Compound & Symmetry & Case & Method & Remark & Result & lab value \\
\hline
Ni₂Li & P3̄m1 & - & PBEsol+DMFT & - & largest paramagnetic-state d-shell local moment at long times 0.288 μB; largest instantaneous d-shell magnetic moment 1.007 μB; quasi-particle mass in units of the bare band mass 2.315 & - \\
GeO₂ & Ama2 & - & HSE06 & - & unit-cell edge length a 8.648 Å; b 9.063 Å; unit-cell edge length c 5.138 Å; volumetric mass density 3.451 g/cc; mean distance to the closest neighbouring atom 1.738 Å & GeO2 (phase not stated): density = 4.25 g/cm³ \\
As & C2/m & - & r2SCAN+D4 & - & cell volume per atom 21.9 Å3/atom & As (R-3m): volume = 21.52 Å³/atom (299 K, diffraction) \\
L12 TiPd3 & Pm-3m & +1.5% uniaxial strain along [111] & PBEsol & - & cell volume per atom 14.6 Å3/atom & unstrained TiPd3 (Pm-3m): volume = 13.94 Å³/atom (diffraction) \\
Sc₃LuO₆ & P3m1 & - & optPBE-vdW & - & formation energy per atom -3.68 eV/atom & - \\
Sc₂HfN & Immm & - & r2SCAN & - & cell volume per atom 18.1 Å3/atom & - \\
GdVO4 & P4/nbm & -2% uniaxial strain along [110] & PBEsol & - & highest spin moment of any atom 6.880 μB; ΔE vs. the undeformed cell 2.112 meV/atom; σ (uniaxial, tension positive) -2.868 GPa & - \\
HgCd₃STe₃ & P3m1 & in the unit cell of HgZn₃STe₃ & PBEsol & without LO-TO splitting & highest optical phonon frequency at Γ 313 cm-1 & - \\